| Crystal | Symmetry | System | expt. | Theory | Remark | Calculated E_gap [eV] |
|---|---|---|---|---|---|---|
| cubic Na₂CuSbTe₃ | No. 198 | - | - | r²SCAN+rVV10 | - | 1.14 |
| CuAu-type CuInS₂ | - | - | CuInS2 (chalcopyrite, I-42d): band gap = 1.5 eV (298 K) | PBE0 | - | 1.85 |
| rhombohedral Li₂TaNbO₆ | No. 146 | - | - | DD-r²SCANH with spin-orbit coupling | - | 5.77 |
| rhombohedral Tl₂CaTe₂ | No. 166 | - | - | HSE06 | - | 1.03 |
| cubic La₃Ga₅O₁₂ | No. 230 | - | - | r²SCAN | - | 3.66 |
| cubic CuFe₂O₄ | - | - | - | HSE06 | - | 1.76 |
| tetragonal GeAs | No. 88 | - | GeAs (monoclinic layered, C2/m): band gap = 0.8 eV (single crystal, 77 K, scanning tunnelling spectroscopy) | r²SCAN | - | 0.00 |
| Ti3Pt2CuInSn2 | Imm2 | - | - | r²SCAN | - | 0.53 |
| orthorhombic RaCdSiTe₄ | No. 40 | - | - | r²SCAN+rVV10 | - | 1.26 |
| tetragonal Cu₃S₂ | No. 113 | - | - | r²SCAN | - | 0.00 |
| monoclinic Bi₂Sc₃SbO₁₂ | No. 13 | - | - | HSE06 | - | 2.93 |
| orthorhombic Sm₄Re₃Al₅ | No. 38 | - | - | r²SCAN | 4f levels left out | 0.00 |
| Rb5Ti4O6F9 | P-3m1 | - | - | HSE06 | - | 4.41 |
| orthorhombic Zn₂NCl | No. 33 | - | band gap = 3.21 eV | HSE06 | - | 3.52 |
| orthorhombic GeTa₄Te₄ | No. 55 | - | - | HSE06 | - | 0.00 |
| rhombohedral PbHfO₃ | No. 148 | - | PbHfO3 (perovskite, Pbam): band gap = 3.4 eV (optical measurement) | HSE06 | - | 3.94 |
| GaTe | R3m | - | GaTe (layered, C2/m): band gap = 1.8 eV (0 K) | DD-r²SCANH with spin-orbit coupling | - | 1.35 |
| orthorhombic Cs₂Mg₂(NH₂)Br₅ | No. 38 | - | - | HSE06 | - | 5.27 |
| monoclinic SiBAsO₆ | No. 5 | - | - | HSE06 | - | 6.48 |
| SrPdAs | P63/mmc | - | - | HSE06 | - | 0.00 |
| trigonal Ti₄Ge₂N₃ | No. 164 | - | - | r²SCAN | - | 0.00 |
| GaTaF6 | Ia-3 | - | - | r²SCAN | - | 4.50 |
| triclinic MgV₂Si₄O₁₀(OH)F | No. 2 | - | - | r²SCAN+U | - | 2.75 |
| orthorhombic Cs₂BeI₄ | No. 62 | - | - | HSE06 | - | 5.04 |
| OsI3 | P63/mcm | - | - | r²SCAN+D3 | - | 0.00 |
| monoclinic Ag₂Au₃Sc₅O₁₀ | No. 12 | start: r²SCAN | - | GW (G0W0 from r²SCAN) | - | 3.50 |
| cubic RbTlSn₂O₃ | No. 198 | - | - | HSE06 with spin-orbit coupling | - | 2.01 |
| monoclinic ZnGa₂Se₂S₂ | No. 5 | - | - | HSE06 | - | 2.74 |
| hexagonal W₂SeS₃ | No. 187 | start: r²SCAN | - | GW (G0W0 from r²SCAN) | - | 1.48 |
| orthorhombic Ru₃SeS₅ | No. 19 | - | - | HSE06 | - | 1.57 |
| triclinic NaGdGe₃₈Se₈S₃₂ | No. 2 | - | - | r²SCAN | - | 0.45 |
| LuGaAs2 | P3m1 | - | - | HSE06 with spin-orbit coupling | - | 0.52 |